Compound; Symmetry; System; experimental value; Theory; Remark; Volume [Å3/atom]
InGaNAs; Pmm2; -; -; MACE-MPA-0 (machine-learned potential); doubtful: it relaxed to a cell whose proportions differ from the given one's by over 8%; 19.0
α-manganese arsenide; -; -; MnAs (Pnma): volume = 16.73 Å³/atom (diffraction); optB88-vdW; -; 15.8
Cu₂SeBr₂; Pmmm; at 1 gigapascals; -; LDA; -; 23.4
HfCo₂NiSi₄; Pm; -; -; PBEsol; -; 12.8
AlGa5N6; Amm2; at 1 GPa; -; GFN1-xTB (tight binding); -; 13.9
MnCoAgSn; F4̄3m; -; -; LDA; -; 14.5
2H-tungsten diselenide; P6₃/mmc; at 0.5 gigapascals; WSe2 (P63/mmc) at ambient pressure: volume = 20.26 Å³/atom (diffraction); PBE+D3(BJ); -; 19.7
Ba₃WS₆; Fm3̄m; -; -; PBEsol; -; 28.0
ordered Sc₀.₅Al₀.₅N; R3̄m; -; -; PBE; -; 10.0
CsSnI2Br; Imma; C2/m order; -; SevenNet-0+D3(BJ) (machine-learned potential); -; 44.2
MoSeTe; P6̄m2; (0001)-plane biaxial strain: +2.4%; -; LDA; -; 22.2
YBiTe₃; R3m; -; -; MACE-MPA-0+D3(BJ) (machine-learned potential); -; 33.3
spinel zirconium(IV) nitride; -; -; Zr3N4 (I-43d): volume = 10.94 Å³/atom (diffraction); revPBE; -; 13.8
cubic perovskite barium zirconate; -; (001)-plane biaxial strain: -0.75%; unstrained BaZrO3 (Pm-3m): volume = 14.73 Å³/atom (diffraction); LDA; -; 14.2
AlB₅N₆; Amm2; -; -; GFN1-xTB (tight binding); doubtful: it relaxed to a cell whose proportions differ from the given one's by over 8%; 11.0
Na₂Nb₄O₁₁; C2/m; -; Na2Nb4O11 (C2/c): volume = 12.01 Å³/atom (diffraction); PBEsol; -; 14.6